Hg6Zn2SeSTe6 (R3m) by GGA-PBEsol → average volume per atom 30.9 Å3/atom
WSSe (Imm2) by PBE+D3(BJ) → average volume per atom 18.7 Å3/atom
rutile TiO2 (P42/mnm) by LDA → average volume per atom 10.1 Å3/atom [experiment: volume 10.41 Å³/atom (diffraction)]
BaCa2Ta3O9 (P-3m1) by SevenNet-l3i5 (machine-learned potential) → average volume per atom 13.4 Å3/atom
ReMoO6 (P4mm) by GGA-PBEsol → average volume per atom 13.5 Å3/atom
TaNb7C2N2 (Pm) by GGA-PBEsol → average volume per atom 13.6 Å3/atom
HfZrSi2 (P21/m) by PET-MAD-S 1.6 (machine-learned potential) → average volume per atom 17.3 Å3/atom
AlSc2YN4 (Pmmm) by PBE+D2 → average volume per atom 11.5 Å3/atom